DFT results

With GGA-PBEsol, we obtain for ScAg$_{3}$As$_{2}$O$_{8}$ [C2/m, monoclinic] (remark: doubtful: two programs disagree under PBEsol) a calculated band gap of 0.8 eV.
Calculations on InGa$_{5}$P$_{6}$ (indium gallium phosphide) [P$\bar{4}$m2, tetragonal] with GGA-PBEsol yield a mean atomic volume of 21 Å3/atom.
Calculations on Ta$_{3}$Ti$_{3}$Ge$_{2}$Si [P$\bar{6}$2m, hexagonal] with GGA-PBEsol (remark: doubtful) yield an e-ph resistivity at 300 K (I ∥ ab) of 109.8 μΩ cm, a c-axis resistivity due to electron-phonon scattering at 300 K of 132.5 μΩ cm, a λ of 0.380 and a conduction-electron mean free path at 300 K of 2.778 nm.
Calculations on SrAg$_{2}$PbS$_{4}$ (strontium silver lead sulfide) [I$\bar{4}$2m, tetragonal] (uniaxial [100] strain of +0.75%) with GGA-PBEsol yield a near-Fermi-level density of states (DOS, window half-width ≈ 0.2 eV) of 0.533 states/eV per atom, an E(ε) − E(0) of 0.324 meV per atom and a σ (uniaxial, tension positive) of 0.608 GPa.
Calculations on Pd3Se2 [R32] (at 5 GPa) with MGGAC yield a near-Fermi-level density of states (DOS, window half-width ≈ 0.2 eV) of 0.358 states/eV per atom.
With WC, we obtain for the Ag-Sc compound Ag$_{4}$Sc [I4/m, tetragonal] (remark: doubtful: it includes the strain energy of another functional's geometry) an enthalpy of formation of -0.2 eV/atom.
With DD-r²SCANH, we obtain for ordered Mg$_{0.5}$Hg$_{0.5}$O [R$\bar{3}$m, rhombohedral] (at p = 4 GPa) a calculated band gap of 3.7 eV.
Experiment gives unstrained CdS (F-43m) a volume of 24.81 Å³/atom (diffraction). With GGA-PBEsol, we obtain for zinc-blende CdS [F-43m] (+0.5% biaxial strain in the (110) plane) a mean atomic volume of 25 Å3/atom.
With HSE, we obtain for the Ba-Pd-Li compound Ba$_{2}$PdLi [R3m, rhombohedral] (lattice parameters set to Ba$_{2}$NiLi values) (remark: doubtful: differences from other cells or methods may come from unequal k-meshes, smearings or other settings; without LO-TO splitting) a top zone-centre optical mode of 327 cm-1.
In experiments on unstrained MgSiO3 (enstatite, Pbca), the thermal conductivity is 4.47 W/(m K) (293 K). Calculations on post-perovskite MgSiO$_{3}$ (uniaxial [010] strain of +2%) with GGA-PBEsol yield a lowest optical-branch frequency at the BZ center (negative for an imaginary mode) of 191.9 cm-1, a mean phonon thermal conductivity κ$_{ph}$ at a temperature of 300 K of 14.53 W m-1 K-1 and a κ$_{l}$,avg (300 K, no isotope scattering) of 14.73 W m-1 K-1.
Calculations on ordered Hf$_{0.5}$Ti$_{0.5}$B$_{2}$ [Pmmm, orthorhombic] with GGA-PBEsol yield an enthalpy of formation of -1.1 eV/atom.
With GGA-PBEsol, we obtain for K$_{2}$CdSiTe$_{4}$ [I$\bar{4}$2m, tetragonal] a mean atomic volume of 32 Å3/atom.
Calculations on the Cu-Ag compound CuAg [Pmmn, orthorhombic] with HSE yield a near-Fermi-level density of states (DOS, window half-width ≈ 0.2 eV) of 0.224 states/eV per atom, a Fermi-surface average of v$_{F}$ of 12.35 10⁵ m/s, a Hill-averaged shear modulus G$_{H}$ of 27.28 GPa, a Young's modulus E in the Hill approximation of 75.13 GPa, a Voigt-Reuss-Hill Poisson ratio ν$_{VRH}$ of 0.377 and an isotropic aggregate V$_{P}$ of 3.828 km/s.
With r²SCAN, we obtain for BaLaTe$_{2}$ (barium lanthanum telluride) [P4/mmm, tetragonal] a unit cell dimension a of 4.769 angstrom, a c-axis lattice parameter of 6.741 angstrom, a crystal density of 5.756 g cm⁻³ and a mean nearest-neighbour distance of 3.371 angstrom.
In the lab, Ga0.25Al0.75As (alloy, F-43m) shows a band gap of 2.0 eV (300 K, indirect, Schottky barrier photoresponse). With DD-PBE0, we obtain for ordered Ga$_{0.25}$Al$_{0.75}$As [P3m1, trigonal] a calculated band gap of 1.8 eV.
With HSE, we obtain for the Pt-Cu-Al compound Pt$_{3}$CuAl$_{2}$ [P3m1, trigonal] a near-Fermi-level density of states (DOS, window half-width ≈ 0.2 eV) of 0.346 states/eV per atom.